r2SCAN+rVV10 gives V3AsN (#63) a largest principal plasma frequency of 3.18 eV and a ratio of the largest to the intermediate principal plasma frequency of 1.0.
r2SCAN+rVV10 gives Cs3AuI2 (#139) a max. Brillouin FOM (n⁷p²/ρv) of 514 10⁻⁹ m² s/kg, a pressure coefficient of the mean refractive index of 55.60 10⁻³ per GPa and a highest AO figure of merit for longitudinal acoustic waves of 86.5 10⁻¹⁵ s³/kg.
r²SCAN gives BaBeF4 (#62) a heat of formation of -3.94 eV atom⁻¹.
r²SCAN predicts that Sc2AsTe (#194) has a ρ(300 K) of 26.4 μΩ cm.
r²SCAN gives NbMoS3 (#11) a width of the energy window where the principal components of Re ε differ in sign of 0.41 eV, a chroma C* of 2, a lightness in CIE L*a*b* colour space of 67, a red–green coordinate a* of 2, a CIELAB yellow-blue coordinate b* of 0.00 and a fraction of incident solar radiation absorbed by a flat surface of 57 %.
GGA-PBEsol predicts that Sr2MgCd2 (Immm) has a theoretical density of 4.53 g/cm3 and a DOS(E_F) of 0.68 per eV per atom.
HSE gives InTe (P63/mmc) a theoretical band-gap energy of 1.26 eV. Experimentally, InTe (P63/mmc) has a band gap of 1.8 eV (film, 2 layers, scanning tunnelling spectroscopy).
PBE, for the best-conducting or the mean polarisation predicts that LuBN (#63) (wavelength: 633, thickness: 10) has a lowest plasmon energy ħω_p (highest-conductivity or averaged polarization) of 1.79 eV.